Compound & Space group & Case & Functional & Remark & Result & experiment \\
\hline
indium aluminum sulfide (InAlS$_3$) & Cm & - & PBE+D3 & doubtful & average electron effective mass 0.41 mₑ & - \\
magnesium cadmium zinc oxide (Mg$_2$CdZnO$_4$) & P4/mmm & neutral fluorine at an interstitial site (F$_{\mathrm{i}}$), pure-element reservoirs, 32-atom supercell & SevenNet-0 (machine-learned potential) & - & E$_f$ -1.11 eV & - \\
zinc tin nitride (ZnSnN$_2$) & R3m & (11$\bar{2}$0) face, t$_{film}$ = 3.4 Å & PBE & - & computed E$_g$^dir 1.058 eV & - \\
tungsten titanium iridium oxide (WTiIr$_2$O$_8$) & Immm & neutral vacancy on the oxygen sublattice (VO) (next to 1 Ir, 1 Ti and 1 W), simulation box of 24 atoms & r2SCAN & - & average outward displacement of the defect's nearest neighbors -0.254 Å; largest atomic shift in the host crystal 0.608 Å & - \\
tungsten molybdenum selenide (WMoSe$_4$) & Cm & 2D slab, 2-layer & GLLB-SC & - & computed E$_{gap}$ 1.84 eV & Mo0.5W0.5Se2 (monolayer, P63/mmc): optical gap 1.65 eV (monolayer, 12 K, photoluminescence) \\
strontium calcium bismuth oxide (Sr$_2$Ca$_2$Bi$_2$O) & Imm2 & (100) face, t$_{film}$ = 9.6 Å & HSE06 & - & IP 3.16 eV & - \\
manganese zinc sulfide (MnZnS$_2$) & P4/mmm & - & PET-OMat-S (machine-learned potential) & - & C$_{44}$ 39.21 GPa; Poisson's ratio (Hill) 0.262; longitudinal wave speed c$_L$ in a polycrystal 5.222 km s⁻¹; transverse acoustic velocity v$_T$ in polycrystalline form 2.967 km s⁻¹; Debye temperature (elastic) 382.0 K & - \\
CdV2O6 & C2/m & (010) surface, 7.2 Å film & PBEsol & - & surface formation energy 0.51 J m-2 & - \\
W$_2$SSe$_3$ & P2/m & 2D slab, 1 monolayer & PBE+D3(BJ) & - & ΔH$_f$ -0.55 eV per atom & - \\
Ag$_2$Au$_3$In$_5$ intermetallic & Pm & - & LDA & - & ΔH$_f$ -0.10 eV per atom & - \\
scandium indium nitride (Sc$_3$In$_2$N$_5$) & - & (100) thin film, ~9 Å slab cut parallel to {211} of the cubic parent structure, with Ga occupying the outermost Sc sites & PBE & - & CBM depth below vacuum 4.49 eV & - \\
Sc2Al3InN6 & C2/m & - & LDA & - & computed E$_{gap}$ 1.96 eV & - \\